First-principles data

compound; space group; system; method; result; experiment
Co3Pt5; P4/mmm; -; DFT (PBEsol); E_f -0.1 eV atom⁻¹; -
AuCl3; P2_1/c; [001]–[010] shear strain: +3%; rev-vdW-DF2; "photon energy at which the absorption coefficient reaches 10 μm⁻¹ 1.535 eV; power reflection coefficient at 589 nm 28.44 %; n(589 nm) 2.243; optical constant k at λ = 589 nm 1.421; n(193 nm) 2.009; optical constant k at λ = 193 nm 0.273"; -
C16H22N2O4S; P1; at 2 GPa; rVV10; "cell parameter a 4.966 Å; b-axis lattice constant 5.498 Å; c 15.07 Å; D_calc 1.510 g/cc; mean NN distance 1.153 Å; smallest first-neighbour distance of hydrogen 1.025 Å"; C16H22N2O4S (P1): a = 5.207, b = 5.876, c = 15.339 Å (single crystal, 173 K, single-crystal X-ray diffraction, on the paper's own axes)
layered perovskite Sr2MoO4; -; -; DFT (r2SCAN); V/N 14 Å^3/atom; -
chalcopyrite BeGeN2; -; -; HSE03; calculated minimum direct band gap 4.312 eV; BeGeN2 (Pmc21): band gap = 4.9 eV (powder, diffuse reflectance)
Mo3VSe4Te4; Pm; -; PBEsol+DMFT; "maximum dynamically screened moment of a d shell in the paramagnetic state 0.446 Bohr magnetons; largest instantaneous d-shell magnetic moment 1.902 Bohr magnetons; quasiparticle mass enhancement 1.288"; -
Li2SnGeO4; Cm; -; SevenNet-0 (machine-learned potential); "G_H 28.24 GPa; VRH Young's modulus 71.00 GPa; Hill-averaged Poisson ratio 0.257; longitudinal wave velocity of the polycrystalline aggregate 4.435 km s⁻¹; shear sound speed (polycrystalline) 2.535 km s⁻¹; Debye temperature from elastic constants 359.3 K"; -
Au6In5; C2/m; -; DFT (r2SCAN); D(E) averaged from about 0.4 eV below to about 0.4 eV above E_F 0.325 states/eV per atom; -
Ag2CuIn; P3m1; -; DFT (PBEsol); V/N 17 Å^3/atom; -
CsRb2CoO4; I-4m2; -; vdW-DF2; V/N 22 Å^3/atom; -
NaLaTi2O6; P4/mmm; +2% equibiaxial strain in (100); r2SCAN+rVV10; calculated minimum direct band gap 2.574 eV; -
36H-SiC; P3m1; -; DFT (r2SCAN); calculated bandgap 2.2 eV; SiC (6H, P63mc): band gap = 3.02 eV
Li2Se; Pn-3m; -; AM05; V/N 29 Å^3/atom; Li2Se (Fm-3m): volume = 18.05 Å³/atom (diffraction)
Rb3CoH6; Fm-3m; +1.2% equibiaxial strain in (111); TASK; median energy of optical transitions 9.221 eV; -
NbB4; Immm; -; PET-OMat-S (machine-learned potential); lowest Γ-point phonon frequency excluding acoustic modes (imaginary reported as negative) 338.7 1/cm; -
BaSr2AlO4F; I4/mcm; -2.4% biaxial strain in the (110) plane, other dimensions held; hybrid DFT (HSE06); "mean NN distance 2.106 Å; smallest first-neighbour distance of fluorine 2.513 Å; longest F–neighbour distance in the first coordination sphere 3.093 Å"; -